DFT results

G0W0 with the Bethe-Salpeter equation (from r2SCAN) gives P₂Te₂O₉ (space group Cc) a calculated optical gap by G0W0 and the Bethe-Salpeter equation of 5.18 eV, an energy of the lowest direct exciton by G0W0 and the Bethe-Salpeter equation of 5.18 eV and a calculated binding energy of the exciton that the optical gap counts of 0.85 eV. Experiment gives it a band gap of 4.3 eV.
G0W0 with the Wannier-Mott model (from r2SCAN) gives CdAlSbSe (space group Pmn2₁) (remark: with the binding by the Wannier-Mott model) a calculated optical gap by G0W0 and the Bethe-Salpeter equation of 1.64 eV and an energy of the lowest direct exciton by G0W0 and the Bethe-Salpeter equation of 1.64 eV.